First-principles data

Q: What does MACE-MPA-0 (machine-learned potential) give for cubic intermetallic NpCo2 (Fd-3m) (under biaxial strain of +1.5% in the (001) plane)?
A: The volume is 15 Å³ per atom.
Experimentally, unstrained NpCo2 (Fd-3m) has a volume of 14.56 Å³/atom (diffraction).

Q: What does DFT-PBEsol give for L12 Fe3Pt?
A: The volume is 12 Å³ per atom.
In experiments on it, the volume is 12.97 Å³/atom (diffraction).

Q: What does r²SCAN+D3(BJ) give for rhombohedral CuZrF6 (copper(II) hexafluorozirconate) (R-3)?
A: The volume is 13 Å³ per atom.

Q: What does MACE-MPA-0 (machine-learned potential) give for tetragonal intermetallic Hf8Ru3Zn (P4/mmm)?
A: The volume is 19 Å³ per atom.